We ran hybrid DFT (HSE06) on Ba3Y2WO9 (Immm) and found that its calculated least direct gap is 3.54 eV and its calculated band gap with spin-orbit coupling is 3.48 eV. In experiments on K2Zn3Se4 (P2/c), the band gap is 2.97 eV (powder, diffuse reflectance). We ran r2SCAN+rVV10 on K₂Zn₃Se₄ (Ibam) and found that its calculated least direct gap is 2.65 eV. We ran hybrid DFT (HSE06) on K6CdBr8 (Fm-3m) and found that its calculated least direct gap is 4.68 eV. Experiment gives GeO2 (P42/mnm) a band gap of 4.68 eV (rutile). When rutile GeO2 (P42/mnm) is calculated with hybrid DFT (HSE06), the calculated least direct gap is 3.82 eV and the calculated band gap with spin-orbit coupling is 3.82 eV. When Zn₂InPN₄ (Pmn2₁) is calculated with hybrid DFT (HSE06), the calculated least direct gap is 2.83 eV. When ErMoF₆ (P312) is calculated with r2SCAN+U (remark: 4f levels left out), the calculated least direct gap is 5.10 eV. When Cu3TaTe4 (P-43m) is calculated with r2SCAN+rVV10, the calculated least direct gap is 1.75 eV. When Al5Sb3Te3 (Cm) is calculated with hybrid DFT (HSE06), the calculated least direct gap is 1.25 eV and the calculated band gap with spin-orbit coupling is 1.18 eV. When Hf2N2S (P-3m1) is calculated with hybrid DFT (HSE06), the calculated least direct gap is 2.99 eV and the calculated band gap with spin-orbit coupling is 1.76 eV. We ran DFT (r2SCAN) on BiMg₂VO₆ (Cmcm) and found that its calculated least direct gap is 3.76 eV. We ran hybrid DFT (HSE06) on Ba₃Te₄O₁₁ (P1̄) and found that its calculated least direct gap is 4.53 eV, its calculated band gap with spin-orbit coupling is 4.51 eV, its density is 5.32 g/cm³ and its energy above competing phases is -21 meV/atom. In experiments on Bi4O3(BO3)2 (P21/c), the band gap is 3.02 eV. When Bi₄O₃(BO₃)₂ (P2₁/c) is calculated with hybrid DFT (HSE06), the calculated least direct gap is 4.00 eV. We ran hybrid DFT (HSE06) on ZnAu₂SiO₄ (Pc) and found that its calculated least direct gap is 2.92 eV. When CaSiTeO₆ (P312) is calculated with r2SCANh, the calculated least direct gap is 5.70 eV, the density is 4.59 g/cm³ and the energy above competing phases is 8 meV/atom. When LaBiS3 (Pnma) is calculated with hybrid DFT (HSE06), the calculated least direct gap is 2.28 eV and the calculated band gap with spin-orbit coupling is 1.70 eV. When Sr₂V₃O₉ (Cc) is calculated with hybrid DFT (HSE06), the calculated least direct gap is 3.15 eV. We ran hybrid DFT (HSE06) on Cu₃TaSe₂S₂ (Cmm2) and found that its calculated least direct gap is 3.23 eV, its calculated band gap with spin-orbit coupling is 2.63 eV, its density is 5.43 g/cm³ and its energy above competing phases is -1 meV/atom. We ran hybrid DFT (HSE06) on Ba₃SrO₄ (Pm3̄m) and found that its calculated least direct gap is 3.46 eV. We ran hybrid DFT (HSE06) on BaZn(CO3)2 (R-3) and found that its calculated least direct gap is 5.86 eV and its calculated band gap with spin-orbit coupling is 5.86 eV. We ran r2SCAN+U+rVV10 on hausmannite (Mn₃O₄) and found that its calculated least direct gap is 1.43 eV. We ran hybrid DFT (HSE06) on Cd₂TeS (Pmc2₁) and found that its calculated least direct gap is 1.53 eV. We ran hybrid DFT (HSE06) on AlGeO3 (P-31m) and found that its calculated least direct gap is 5.13 eV and its calculated band gap with spin-orbit coupling is 5.13 eV. When CsMgBr₃ (P6₃/mmc) is calculated with hybrid DFT (HSE06), the calculated least direct gap is 5.47 eV. When TbInGe2O7 (C2/c) is calculated with hybrid DFT (HSE06) (remark: 4f levels left out), the calculated least direct gap is 4.69 eV.